DFT results

Within PBEsol, FeCo4Mn [P6/mmm] (+1.2% uniaxial strain along [0001]) (remark: doubtful) is found to have a density of states within about 0.2 eV of the Fermi level of 0.993 states/eV per atom, a spin polarisation near the Fermi level of -36.24 %, a largest spin moment on one atom of 2.850 μB, an energy relative to the unstrained cell of 1.734 meV/atom and a uniaxial stress, positive in tension of 4.155 GPa.
NaDyS2 [R-3m] was studied in PBEsol+SOC, where its magnetic moment equals 1.23 μB/atom.
ordered Hf0.75Zr0.25AuAl [Imm2, orthorhombic] was studied in PBEsol (remark: doubtful: it relaxed to a cell whose proportions differ from the given one's by over 8%), where its longitudinal speed of sound in a polycrystal equals 4.443 km/s, its transverse speed of sound in a polycrystal equals 2.403 km/s and its elastic Debye temperature equals 305.8 K.
Within HSE06, ordered In0.25Ga0.5Al0.25P [P-42m, tetragonal] is found to have a calculated smallest direct gap of 2.285 eV.
Within HLE17, magnesium niobate [P21/c, monoclinic] (remark: doubtful) is found to have an electron effective mass of 2.20 m_e.
Ca2H8PdPt [C2/m, monoclinic] was studied in r2SCAN, where its hole mass (harmonic mean over directions) equals 0.630 m_e, its highest zone-centre vibration of the computed cell equals 2165 cm⁻¹ and its energy of mixing from CaPtH4 and CaPdH4 in the Immm structure equals 0.146 meV/atom.
MgCuCd2Se4 [I-42m] was studied in HSE06, where its calculated band gap equals 0.00 eV.
Within PBEsol, ordered Mg0.5Zn0.5Se0.5Te0.5 [R3m, rhombohedral] (-0.8% biaxial strain in the (0001) plane) (remark: without LO-TO splitting) is found to have a highest zone-center phonon of 276 cm-1.
MgO3Zn2 [I-4m2, tetragonal] (at 10 GPa) was studied in r2SCAN, where its volume equals 11.1 Å³/atom.
BaGe2Mg4Si [P4/mmm, tetragonal] was studied in PBEsol, where its elastic constant C33 equals 94.04 GPa, its elastic constant C44 equals 44.49 GPa, its Poisson's ratio (Hill average) equals 0.189, its longitudinal speed of sound in a polycrystal equals 5.338 km/s, its transverse speed of sound in a polycrystal equals 3.305 km/s and its elastic Debye temperature equals 382.3 K.
Within r2SCAN, NbPd2 [Immm] (remark: without LO-TO splitting) is found to have a highest zone-center phonon of 195 cm-1.
Within PBEsol, ordered LaAs0.75Sb0.25 [Cmmm, orthorhombic] is found to have a volume of 29.7 Å³/atom.
Within TM, AlLaSe2 [Pmn21, orthorhombic] is found to have a volume of 23.6 Å³/atom.
When N2 (Pa-3) at ambient pressure is measured, the highest zone-centre phonon is 2328 cm⁻¹ (Raman). nitrogen [C2221, orthorhombic] (at 1 GPa) was studied in vdW-DF3-opt1 (remark: without LO-TO splitting), where its highest zone-center phonon equals 2372 cm-1.
Within MN15-L, CCuNb2S2 [P3m1, trigonal] (at 7.5 GPa) is found to have a density of states within about 0.2 eV of the Fermi level of 0.243 states/eV per atom.
Within PBEsol, SnSiS2Se2 [C2] is found to have a static dielectric constant of 10.0.
AsBaO6Rh [P312, trigonal] was studied in SOGGA, where its lowest optical phonon at the zone centre (negative if imaginary) equals 90.79 cm⁻¹.
As measured, FePt (P4/mmm) has a volume of 13.70 Å³/atom (diffraction). Within TM, FePt [P4/nmm] is found to have a volume of 13.5 Å³/atom.
Within HSE06, CuLiMgSn [F-43m, cubic] (on the lattice of LiMgPtSn) is found to have a calculated band gap of 0.00 eV.
Experiment gives MoTe2 (P63/mmc) a smallest direct gap of 1.06 eV (roughly, as the A exciton's energy, at an unstated temperature, by spectroscopic ellipsometry, on exfoliated multilayer flakes). Within LMBJ, 2H-molybdenum ditelluride (+1.2% shear strain between [11-20] and [0001]) (remark: doubtful: the run may have ended in a false, metastable or unconverged electronic or spin state) is found to have a calculated smallest direct gap of 1.024 eV.
Within r2SCAN, Al2As3B [I-4m2, tetragonal] (+1.5% biaxial strain in the (001) plane, other dimensions held) is found to have a mean distance to the nearest neighbour of 2.330 Å, a shortest distance from As to its first shell of neighbours of 2.233 Å and a longest distance from As to its first shell of neighbours of 2.440 Å.
Within rVV10, AlClS [P3m1, trigonal] (+1.5% uniaxial strain along [1-100]) is found to have a volume of 23.7 Å³/atom.
Within BLYP, CN3Ta3V [P3m1, trigonal] is found to have a density of states within about 0.2 eV of the Fermi level of 0.417 states/eV per atom.
Within HSE06, AuIn2Pt [P-3m1, trigonal] is found to have a density of states within about 0.2 eV of the Fermi level of 0.348 states/eV per atom, a mean Fermi velocity of 10.28 10⁵ m/s, a shear modulus (Hill average) of 20.43 GPa, a Young's modulus (Hill average) of 57.38 GPa, an elastic constant C11 of 110.0 GPa and an elastic constant C12 of 97.19 GPa.
Cd4Cu [I4/mmm] was studied in r2SCAN, where its density of states within about 0.2 eV of the Fermi level equals 0.330 states/eV per atom.
Within PET-OMAD-S (machine-learned potential), ScPd2Cu [P4/mmm] is found to have a formation energy of -0.72 eV/atom.
Cu3KSSe [P3m1, trigonal] was studied in HSE06, where its volume equals 26.0 Å³/atom.
Measurements on CClN (Pmmn) at ambient pressure find a highest zone-centre phonon of 2210 cm⁻¹ (polycrystal, 78 K, Raman). CClN [Pmmn, orthorhombic] (at 1.5 GPa) was studied in HSE06+D3 (remark: without LO-TO splitting), where its highest zone-center phonon equals 2358 cm-1.
ordered Sn0.5Ge0.4Si0.1 [R3m, rhombohedral] was studied in HSE06, where its formation energy equals 0.13 eV/atom.
FI5P3Rh3 [P31m, trigonal] was studied in rVV10, where its formation energy equals -0.64 eV/atom.
ordered MgSe0.4Te0.6 [R3m, rhombohedral] was studied in r2SCAN+rVV10 (remark: doubtful: it includes the strain energy of another functional's geometry), where its formation energy equals -1.17 eV/atom.
Within PBEsol, Ag3CuSe6Si2 [P1, triclinic] (at 1.5 GPa) is found to have a volume of 22.4 Å³/atom.